Task: estimate the PBEsol+D3(BJ) result for fluorite calcium fluoride.
Answer: calculated smallest direct gap 7.603 eV
Experiment gives CaF2 (Fm-3m) a smallest direct gap of 12.1 eV (far-UV reflectance).